First-principles data

Crystal	Symmetry	Case	Theory	Remark	Result	measured
Fe2Mn	P-3m1	-	PET-OMat-S (machine-learned potential)	not the ground state	enthalpy of formation 0.07 eV/atom	-
O3SiZn	Cm	-	HSE06+D3(BJ)	-	calculated Eg 2.83 eV	-
HgZnSiS4	I-4	-	PBE	-	incompressibility 38 GPa	-
ClMgMnP	R3m	-	PBE+D3(BJ)	not the ground state	magnetic moment 1.08 μ_B/atom	-
CuFe11O16	C2	-	r2SCAN	-	highest spin moment of any atom 4.040 μ_B	-
alpha-Mg3Sb2	-	+0.8% [0001] uniaxial strain	LDA	-	strain energy per atom 0.375 meV/atom; uniaxial stress (tension positive) 0.612 GPa	-
Y3Ga2AlN6	Cm	-	PBE	-	me* 0.25 mₑ	-
NaYbSe2	R-3m	-1% uniaxial strain along [1-100]	PBE	without LO-TO splitting	highest-frequency Γ mode without LO–TO splitting 184 cm^-1	unstrained NaYbSe2 (R-3m): highest zone-centre phonon = 172.8 cm⁻¹ (single crystal, 3.3 K, Raman)
Gd3Pt4Ge4	I-43m	-	PBE+U	-	highest spin moment of any atom 6.970 μ_B	-
InN	-	under biaxial strain of -3.6% in the (11-20) plane, other dimensions fixed	GFN1-xTB (tight binding)	-	strain energy per atom 27.16 meV/atom; average in-plane stress (tensile positive) -7.522 GPa	-
BrNbP	P-6m2	-	optB88-vdW	doubtful	density of states within about 0.2 eV of the Fermi energy 0.514 states/eV per atom	-
LuO4Ta	Pnc2	-	r²SCAN+rVV10	doubtful: it relaxed to a cell whose proportions differ from the given one's by over 8%	calculated Eg (direct) 4.621 eV	-
CsRbGe2Cl6	Pm	+0.8% uniaxial strain along [100]	HSE06	-	calculated Eg (direct) 4.687 eV	-
antifluorite K2Se	Fm-3m	-	GW (G₀W₀@PBE)	-	calculated Eg 3.83 eV	-
Li2S	Fm-3m	on the lattice of Li2Se	PBE	-	frequency of the lowest Γ-point optical mode (negative values denote imaginary frequencies) 228.6 cm^-1	-
Cl3CsCu	C2221	-	PBEsol	-	hole eff. mass (directional harmonic avg.) 2.159 mₑ	-
YLuO3	R-3c	-	PBEsol	-	calculated Eg 2.99 eV	-
HfTi2IrSi4	Pm	-	SCAN	-	density of states within about 0.2 eV of the Fermi energy 0.460 states/eV per atom	-
wurtzite TeZn	P63mc	-	PBEsol	-	frequency of the lowest Γ-point optical mode (negative values denote imaginary frequencies) 44.15 cm^-1	-
AlInO4Zn	Imma	-	PBE	-	hole eff. mass (directional harmonic avg.) 1.575 mₑ	-
PtTe4V	P2/m	(100) in-plane biaxial strain of -1.5%	PBE+D3(BJ)	-	magnetic moment 0.27 μ_B/atom	-
Hf2Se8TiZr	P-3m1	(0001) in-plane biaxial strain of -2.4%	rev-vdW-DF2	-	average volume per atom 23.3 Å³/atom	-
MoSe4W	-	sheet, both in-plane lattice constants changed by +1%	HSE03	-	calculated Eg 1.69 eV	-
rutile GeO2	P42/mnm	(001) in-plane biaxial strain of -1%	PBE	-	unit-cell edge length a 4.441 Å; c lattice constant 2.926 Å; crystallographic density Dx 6.020 g/cc; average distance from each atom to its closest neighbor 1.903 Å; min. Ge–1NN distance 1.903 Å; d_max from Ge to its first coordination shell 1.923 Å	unstrained GeO2 (P42/mnm): a = 4.395, c = 2.86 Å (diffraction); unstrained GeO2 (tetragonal, P42/mnm): density = 6.24 g/cm³